- GaP: GFN1-xTB (tight binding) atomic volume 23 Å3/atom [lab value: volume 20.24 Å³/atom (diffraction)]